First-principles data

[PBEsol+D3(BJ)] chalcopyrite silver aluminum ditelluride (1 1 0), 11.0 Å film: calculated lowest direct bandgap = 1.502 eV [measured: bulk AgAlTe2 (chalcopyrite, I-42d): band gap = 2.27 eV (300 K)]
[MEAM (force field)] tetragonal Co₂Pd (1 1 0) (I4/mmm), 7.5 Å film: γ_surf = 2.14 J m⁻²
[GLLB-SC] hexagonal ordered GaTe₀.₅Se₀.₅ (P6₃mc), two-dimensional (2D) nanosheet, 2 layers: calculated E_gap = 1.71 eV [measured: GaTe0.5Se0.5 (alloy, monoclinic, C2/m): band gap = 1.8 eV (nanostructure, photoluminescence)]
[GGA-PBEsol] trigonal TiNb₃Ru₆Al₂ (101̄0) (P3̄m1), 3.8 Å film: average nearest-neighbour interatomic distance = 2.462 Å, vertical distance between the film's topmost and bottommost nuclei = 2.450 Å, minimum atomic pair distance r_min = 2.327 Å
[r2SCAN meta-GGA] monoclinic Hf₂N₂O (1 0 0) (C2/m), 4.4 Å film: electron affinity χ = 3.09 eV
[GGA-PBEsol] Ca2SnO4 (Pbam), (100) surface, 8.6 Å film: electron affinity χ = 3.89 eV
[r2SCAN meta-GGA] wolframite nickel tungsten oxide: largest single-site spin moment (m_max) = 1.674 Bohr magnetons [measured: ordered moment = 2.25 μB (for Ni, by neutron diffraction, on a single crystal)]
[r²SCAN+D3(BJ)-ATM] trigonal Cu₂GaAlO₄ (112̄0) (P3̄m1), 4.4 Å film: IP = 4.64 eV
[GGA-PBE] tetragonal Fe₂CoPd (1 1 0) (P4/mmm), 7.6 Å film (remark: doubtful): electron spin polarization in an energy window around EF = -56.69 %
[PBE+D3(BJ)] rhombohedral Zn₂PI (R3m), two-dimensional (2D) nanosheet, 3 layers: average nearest-neighbour interatomic distance = 2.405 Å, vertical height h between the lowest and highest atoms = 18.04 Å, average spacing between adjacent layers = 7.114 Å
[GGA-PBE] NaCrSe₂, (112̄0) thin film, about 8 Å thick (on the ordered crystal's own axes), with Ag for the outermost Na: largest single-site spin moment (m_max) = 2.859 Bohr magnetons
[GGA-PBEsol] orthorhombic Si₃GeSn₂ (1 0 0) (Imm2), 8.2 Å film, hydrogen-capped: calculated lowest direct bandgap = 0.801 eV
[GGA-PBEsol] tetragonal HfZr₂N₃ (I4/mmm): average DOS within approximately ±0.4 eV of the Fermi level = 0.296 states/eV per atom
[GGA-PBE] CuPt-ordered In₀.₅Al₀.₅P (112̄0) (R3m), 4.0 Å film: γ_surf = 0.54 J m⁻²
[HSE06@PBE] monoclinic ordered Hf₀.₅Zr₀.₅O₂ (0 1 0) (Pc), 15.1 Å film: electron affinity χ = 2.89 eV
[r2SCAN meta-GGA] K2NiF4-type Sr₂VO₄ (0 0 1), 19.2 Å film (remark: doubtful: it includes the strain energy of another functional's geometry): γ_surf = 0.73 J m⁻²